First-principles data

Calculations on DyY (P-6m2) with PET-OMat-S (machine-learned potential) yield a volume of 32.4 Å³/atom.

With rev-vdW-DF2, we obtain for HgZnS2 (P-3m1) a volume of 23.0 Å³/atom.

Calculations on NaMgAs (P4/nmm) with r2SCAN yield a volume of 22.9 Å³/atom. When it is measured, the volume is 23.26 Å³/atom (diffraction).

With LDA, we obtain for SrCu2O3 (Cmmm) (pressure: 1.5 GPa) a volume of 12.4 Å³/atom.

With PET-OMAD-S (machine-learned potential), we obtain for Ti3SiS8 (R-3m) a volume of 18.4 Å³/atom.

Calculations on tetragonal PbTiO3 (uniaxial [001] strain of +1.6%) with revPBE yield a volume of 14.9 Å³/atom. When unstrained PbTiO3 (P4mm) is measured, the volume is 12.68 Å³/atom (298 K, diffraction).

With r2SCAN+rVV10, we obtain for CoPt3GeSi3 (Pm) (+1% isotropic strain within the (010) plane) a volume of 14.5 Å³/atom.

With TPSS, we obtain for TiMoAl2 (Pmmm) a volume of 15.4 Å³/atom.

With PBEsol, we obtain for Cu2AsBr (P3m1) a volume of 19.8 Å³/atom.

Calculations on Al2PSb (P3m1) (uniaxial [11-20] strain of -1.5%) with PBEsol+D3 yield a volume of 24.4 Å³/atom.

Calculations on Li2PdH4 (I4/mmm) (-1.5% isotropic strain within the (001) plane) with PBE yield a volume of 9.2 Å³/atom.

With CHGNet 0.3.0 (machine-learned potential), we obtain for pyrochlore La2Ti2O7 (uniaxial [110] strain of +1.5%) a volume of 13.2 Å³/atom. In the lab, unstrained La2Ti2O7 (P21) shows a volume of 12.65 Å³/atom (diffraction).

With PET-OMAD-S (machine-learned potential), we obtain for Nb5MoN6 (Amm2) (uniaxial [010] strain of -1%) a volume of 10.3 Å³/atom.

With PBEsol, we obtain for Bi2MgSnO6 (P4/mmm) a volume of 12.5 Å³/atom.

With Stillinger-Weber (force field), we obtain for Zn3S2Se (Cm) a volume of 21.0 Å³/atom.

Calculations on Ta3VN4O4 (Cm) (uniaxial [010] strain of -1.5%) with SevenNet-l3i5+D3(BJ) (machine-learned potential) yield a volume of 13.2 Å³/atom.

Calculations on La2ScGaO6 (Fm-3m) (pressure: 5 GPa) with MACE-MPA-0 (machine-learned potential) yield a volume of 12.3 Å³/atom.

With PBEsol, we obtain for Sn4S5Se3 (Cm) (uniaxial [100] strain of +1.6%) a volume of 24.6 Å³/atom.

Calculations on Ga6AsSb5 (Cm) (+1% isotropic strain within the (001) plane) with PET-MAD-S 1.6 (machine-learned potential) yield a volume of 28.3 Å³/atom.

With r2SCAN, we obtain for Sn6SSe3Te2 (C2/m) (-1.2% isotropic strain within the (001) plane) a volume of 28.1 Å³/atom.

Calculations on Al3PAs2 (P3m1) (+1.5% isotropic strain within the (0001) plane) with WC yield a volume of 22.6 Å³/atom.

With PET-OMat-S (machine-learned potential), we obtain for CuZr (Pm-3m) (-0.5% uniaxial strain along [110]) a volume of 17.4 Å³/atom.

With PET-MAD-S 1.6 (machine-learned potential), we obtain for Zn5S3Se2 (R3m) (+2% uniaxial strain along [1-100]) a volume of 21.0 Å³/atom.

Calculations on W (Im-3m) with r2SCAN yield a volume of 16.0 Å³/atom. Experiment gives it a volume of 15.85 Å³/atom (298 K, diffraction).

With PBE, we obtain for Mg2TiSiO6 (R3) (uniaxial [0001] strain of +3%) a volume of 10.0 Å³/atom.

Calculations on Fe3Au (Pm-3m) with revPBE yield a volume of 13.8 Å³/atom.

Calculations on rock salt CaSe with PET-MAD-S 1.6 (machine-learned potential) yield a volume of 26.2 Å³/atom.

With PBEsol, we obtain for TiSi2O6 (C2) (-0.5% biaxial strain in the (100) plane) a volume of 14.6 Å³/atom.

With LDA, we obtain for SnO2 (P6_222) a volume of 21.8 Å³/atom. Experiment gives SnO2 (P42/mnm) a volume of 11.92 Å³/atom (diffraction).

Calculations on Bi2Se (I4_1/amd) with PET-OMAD-S (machine-learned potential) yield a volume of 31.2 Å³/atom.

With MACE-MPA-0 (machine-learned potential), we obtain for Mg2Cu3O5 (R3m) a volume of 11.9 Å³/atom.

With r2SCAN, we obtain for GeCSi6 (Cm) (-2.4% isotropic strain within the (100) plane) a volume of 17.4 Å³/atom.